Co15Li2Y2 (P1, no. 1)
functional: r2SCAN meta-GGA
mean atomic volume: 12.8 Å^3/atom

Br4KMn (I41/a, no. 88)
functional: r2SCAN meta-GGA
mean atomic volume: 34.5 Å^3/atom

dibismuth tritelluride (P-3m1, no. 164)
functional: r2SCAN+rVV10
mean atomic volume: 35.7 Å^3/atom
expt.: Bi2Te3 (R-3m): volume = 33.95 Å³/atom (diffraction)

columbium
functional: r2SCAN meta-GGA
magnetic moment per atom: 0.00 Bohr magnetons per atom

As4Ge5Te5 (R3m, no. 160)
functional: r2SCAN+D4
computed band-gap energy: 0.00 eV

FeP4Si4 (P1, no. 1)
functional: r2SCAN+rVV10
crystal density: 3.41 g/cm^3
E_hull (compound itself excluded from the hull): -38 meV atom⁻¹
E_coh per atom: 4.54 eV/atom

I3Lu2S3Sb (P21/m, no. 11)
functional: r2SCAN+D4
crystal density: 5.23 g/cm^3
E_hull (compound itself excluded from the hull): 38 meV atom⁻¹

AuNa3O2 (Fmmm, no. 69)
functional: r2SCAN meta-GGA
crystal density: 4.60 g/cm^3
E_hull (compound itself excluded from the hull): 39 meV atom⁻¹
E_coh per atom: 3.22 eV/atom

LiBi3O4I2 (Amm2)
functional: HSE06 hybrid DFT
computed Eg (direct): 3.27 eV

LaOS (Cmce, no. 64)
functional: DFT (PBE)
crystal density: 5.26 g/cm^3
E_hull (compound itself excluded from the hull): -2 meV atom⁻¹
E_coh per atom: 6.11 eV/atom

BaRh2O4 (R-3m)
functional: r2SCAN meta-GGA
magnetic moment per atom: 0.00 Bohr magnetons per atom

CdFeO6Te (P312, no. 149)
functional: r2SCAN+U
E_f: -1.30 eV/atom

FNa4O4V (P21, no. 4)
functional: DD-r2SCANH
computed band-gap energy: 8.51 eV

diiron trioxide (C2, no. 5), share: 12
functional: HSE06 with 12% exact exchange
HSE06 bandgap (12% HF exchange): 1.23 eV
expt.: Fe2O3 (phase not stated): band gap = 2.2 eV (bulk)

I8Li6Pd (Fm-3m, no. 225)
functional: r2SCAN meta-GGA
crystal density: 4.51 g/cm^3
E_hull (compound itself excluded from the hull): 48 meV atom⁻¹
E_coh per atom: 2.70 eV/atom

calcium monotelluride (Cmcm, no. 63)
functional: DFT (PBE)
mean atomic volume: 35.3 Å^3/atom
expt.: CaTe (Fm-3m): volume = 31.93 Å³/atom (diffraction)

KNaCuAs (Pmmn)
functional: r2SCAN meta-GGA
magnetic moment per atom: 0.00 Bohr magnetons per atom

CrO3Ti (Cc, no. 9)
functional: r2SCAN+U+rVV10
mean atomic volume: 10.2 Å^3/atom

holmium oxide bromide (P4/nmm, no. 129)
functional: HSE06 hybrid DFT
remark: 4f levels left out
computed band-gap energy: 5.59 eV

AlAsH6O6 (R3, no. 146)
functional: r2SCAN+rVV10
E_f: -1.40 eV/atom

NaHSO4·H2O (Cc, no. 9)
functional: r2SCAN+rVV10
magnetic moment per atom: 0.00 Bohr magnetons per atom

B2CaO6Pt (R-3, no. 148)
functional: HSE06 hybrid DFT
computed Eg (direct): 4.29 eV

Ba4Bi3NaO11 (I4mm, no. 107)
functional: r2SCAN meta-GGA
crystal density: 7.21 g/cm^3
E_hull (compound itself excluded from the hull): 13 meV atom⁻¹
E_coh per atom: 4.53 eV/atom

sodium manganese orthosilicate (Pc, no. 7)
functional: DFT (PBE)
mean atomic volume: 13.5 Å^3/atom